First-principles data

Within r2SCAN+U, Ni15MnO16 (space group Immm) is found to have a mean atomic volume of 9.2 Å³/atom. The H interstitial (H_i) in rhombohedral Zr5C4N (space group R-3m, rhombohedral) was studied in r2SCAN (remark: in a cell of 30 atoms), where its binding energy of an extra hydrogen atom to the host lattice equals -0.82 eV and its volume change on inserting one H atom equals 2.3 Å3. Within r2SCAN, a neutral Co vacancy (V_Co) in rhombohedral Al7Cu3Co5Si (space group R3m, rhombohedral) (Co-rich) is found to have a defect formation enthalpy ΔH_f of 0.27 eV. Within r2SCAN+rVV10, tetragonal PbW5Ta11 (space group P4/nmm, tetragonal) is found to have a mean specific surface energy of the Wulff polyhedron of 0.62 J m-2, a fraction of the Wulff shape covered by the predominant {hkl} family of 86 %, a flatness of the equilibrium crystal habit of 11.29, an elongation of the Wulff polyhedron of 1 and a Wulff crystal sphericity of 0.41. Rb2ZnZrSeS3 (space group Cm) (elements: metals) was studied in r2SCAN, where its minimum anti-site pair energy equals 1.83 eV. orthorhombic TiThN2 (space group Pnma, orthorhombic) was studied in r2SCAN, where its mass density equals 9.58 g/cc, its formation energy ΔE_cp relative to the most competing phases equals 58 meV/atom, its cohesive energy equals 6.83 eV atom⁻¹ and its density of states at the Fermi level equals 0.40 per eV per atom. hexagonal Ru3La8Si12 (space group P-6m2, hexagonal) was studied in r2SCAN, where its mean atomic volume equals 22.5 Å³/atom. The H interstitial (H_i) in cubic Ni (space group Fm-3m, cubic) was studied in r2SCAN, where its binding energy of an extra hydrogen atom to the host lattice equals -0.24 eV, its volume change on inserting one H atom equals 2.1 Å3, its H-induced change in net cell magnetic moment (one atom added) equals -0.46 μB and its decrease in total magnetic moment on adding one H atom equals 0.46 μB. rhombohedral Sn2Rb2O3 (space group R-3m, rhombohedral) was studied in HSE06, where its theoretical E_g^dir equals 1.79 eV, its theoretical band gap including spin-orbit coupling equals 1.69 eV, its mass density equals 4.57 g/cc and its formation energy ΔE_cp relative to the most competing phases equals -57 meV/atom. Within r2SCAN, triclinic Sn3SiO12P2 (space group P1, triclinic) is found to have an elastic shear modulus of 48 GPa and a Young modulus of 111 GPa. monoclinic Sr2P2S6 (space group P21/c, monoclinic) was studied in r2SCAN+rVV10, where its mass density equals 3.02 g/cc, its formation energy ΔE_cp relative to the most competing phases equals -75 meV/atom and its cohesive energy equals 4.29 eV atom⁻¹. BaLuHO2 (space group P3221) was studied in r2SCAN, where its ΔH_f equals -2.69 eV atom⁻¹. Within HSE06, cubic Ti2Sr3BaGe2O12 (space group Pn-3m, cubic) is found to have a mean atomic volume of 11.6 Å³/atom. Within r2SCAN+rVV10, the (1 0 0) facet of monoclinic AlTe (space group P21/c, monoclinic) is found to have an E_surf of 0.10 J m-2. Within r2SCAN, orthorhombic PdY5Ge2 (space group Cmcm, orthorhombic) is found to have a bulk modulus B_0 of 71 GPa. The (0 1 0) facet of orthorhombic Be3P2O8 (space group Fdd2, orthorhombic) was studied in r2SCAN, where its IP equals 8.40 eV. Within HSE06, cubic Mo2ZnO4 (space group Fd-3m, cubic) is found to have a ΔH_f of -1.63 eV atom⁻¹. orthorhombic InLa3O6 (space group Cmc21, orthorhombic) was studied in TASK, where its theoretical min. direct gap minus E_g (TASK mGGA) equals 0.10 eV. The (0 0 1) facet of monoclinic ThY6CaC10 (space group Pm, monoclinic) was studied in r2SCAN (remark: on the second side of (001), with the saddle 0.58 eV below the gas), where its ΔE‡_diss from N2(g) (r²SCAN) equals 0.00 eV. BaCa(CO3)2 (space group P21/m) was studied in r2SCAN, where its bulk modulus B_0 equals 63 GPa. As measured, it has a bulk modulus of 57 GPa (barytocalcite, monoclinic, single crystal, 300 K, high-pressure single-crystal and powder XRD). Within r2SCANh, tetragonal TiCuLaBaO6 (space group P4/mmm, tetragonal) is found to have a mean atomic volume of 12.1 Å³/atom. Within r2SCAN+rVV10, trigonal BaRb2O2 (space group P-3m1, trigonal) is found to have a mass density of 4.67 g/cc, a formation energy ΔE_cp relative to the most competing phases of 48 meV/atom and a cohesive energy of 3.68 eV atom⁻¹. Zr2Nb2C3As (space group R-3m) was studied in r2SCAN, where its elastic shear modulus equals 150 GPa and its Young modulus equals 369 GPa. The (0 1 0) facet of orthorhombic FeAsO4 (space group Pnma, orthorhombic) was studied in r2SCAN+U+rVV10, where its E_surf equals 0.63 J m-2.